Task: estimate the r2SCAN result for alpha-cobalt (P63/mmc).
Answer: average volume per atom 10.6 Å3/atom
As measured, it has a volume of 11.07 Å³/atom (diffraction).

Q: What does HSE06 give for orthorhombic B4TiY (Pmmm) (1 + 1 superlattice)?
A: The calculated E_g is 0.00 eV.

Task: estimate the RS-DDH result for orthorhombic AlAs2Ga2P (Imm2).
Answer: calculated E_g 1.85 eV

Q: What does r2SCAN give for tetragonal AgBeNaSe4Si (I-4) (-2.4% uniaxial strain along [110], other dimensions held)?
A: The static dielectric constant is 8.6.

Task: estimate the r²SCAN+SOC result for orthorhombic TaW3 (Cmcm).
Answer: N(E) within ~0.2 eV of E_F 0.322 states/eV per atom

Q: What does r2SCAN give for tetragonal LaNbS4 (I41/a)?
A: The lattice parameter a is 6.443 Å, the unit-cell parameter c is 14.52 Å, the mass per unit volume is 3.968 g/cm3, the average nearest-neighbor distance ⟨d_NN⟩ is 2.406 Å and the avg. distance from La to its 8 NNs is 3.004 Å.

Task: estimate the N12 result for trigonal CaCu2Ga2Sc (P-3m1).
Answer: average volume per atom 18.1 Å3/atom

Q: What does RPA@r²SCAN give for AlAsSnSe (P3m1)?
A: The formation energy from the elements is -0.47 eV atom⁻¹.

Task: estimate the HSE06 result for Pb4GeSn3 (Cmm2).
Answer: N(E) within ~0.2 eV of E_F 0.122 states/eV per atom

Q: What does optB88-vdW give for monoclinic CdSe6Sn5 (C2/m) (remark: doubtful: it includes the strain energy of another functional's geometry)?
A: The formation energy from the elements is -0.49 eV atom⁻¹.

Q: What does PBEsol give for tetragonal ordered In0.8Ga0.2As (I-4)?
A: The lowest zone-center optical phonon frequency (negative if imaginary) is 60.12 cm-1, the direction-averaged lattice contribution to the thermal conductivity at room temperature is 14.41 W m-1 K-1, the lattice thermal conductivity perpendicular to the c axis at room temperature is 14.61 W m-1 K-1, the lattice thermal conductivity κ_L along c at room temperature is 14.01 W m-1 K-1 and the mean κ_lat of the monoisotopic crystal at room temperature is 14.43 W m-1 K-1.

Q: What does r2SCAN give for tetragonal Al6AsP5 (P-4m2) (-1.6% uniaxial strain along [001]) (remark: without LO-TO splitting)?
A: The highest optical phonon frequency at Γ is 484 cm-1.

Task: estimate the r2SCAN result for tetragonal AlAuIn4Se8 (P-42m).
Answer: calculated E_g 0.55 eV

Task: estimate the PBEsol result for Sn2GePb5 (Cmm2).
Answer: average volume per atom 37.1 Å3/atom

Q: What does HSE06 give for monoclinic Al2As2Cs2S (C2/m)?
A: The lattice parameter a is 13.31 Å, the b-axis lattice constant is 4.090 Å, the unit-cell parameter c is 8.860 Å, the mass per unit volume is 3.997 g/cm3, the average nearest-neighbor distance ⟨d_NN⟩ is 2.671 Å and the interaxial angle β in the conventional cell is 120.2 deg.

Task: estimate the PBEsol result for orthorhombic F5KRbSc (Pmmm).
Answer: formation energy from the elements -3.39 eV atom⁻¹

Q: What does PBEsol+D3(BJ) give for orthorhombic Cd2SeTe2Zn (Cmc21)?
A: The formation energy from the elements is -0.25 eV atom⁻¹.

Task: estimate the WC result for silver (-0.8% uniaxial strain along [111]).
Answer: ab-plane ρ × λ 8.588 10⁻¹⁶ Ω m², ρλ product along [001] 8.491 10⁻¹⁶ Ω m², energy relative to the unstrained structure 0.534 meV atom⁻¹ and stress along the uniaxial loading direction (positive for tension) -1.373 GPa

Task: estimate the LAK result for monoclinic ordered Sn0.5Ge0.25Si0.25 (C2/m) (remark: doubtful: it includes the strain energy of another functional's geometry).
Answer: formation energy from the elements 0.15 eV atom⁻¹

Q: What does PET-OMat-S (machine-learned potential) give for cubic NTi4 (Pm-3m)?
A: The lowest zone-center optical phonon frequency (negative if imaginary) is 176.5 cm-1.

Q: What does PBEsol+D3(BJ) give for γ-germanium nitride (+3% uniaxial strain along [111])?
A: The average volume per atom is 10.0 Å3/atom.

Task: estimate the LDA (VWN) result for tetragonal CuSiV2 (P4/mmm) (remark: doubtful).
Answer: mean magnitude of the group velocity on the Fermi surface 3.635 10⁵ m/s

Q: What does r²SCANh give for orthorhombic AsCuNa2 (Cmcm) (-2% uniaxial strain along [001])?
A: The calculated E_g is 1.38 eV.

Q: What does HSEsol give for tetragonal Cs2FNbO3 (I4mm) (on the lattice of Rb2NbO3F)?
A: The calculated E_g is 2.95 eV.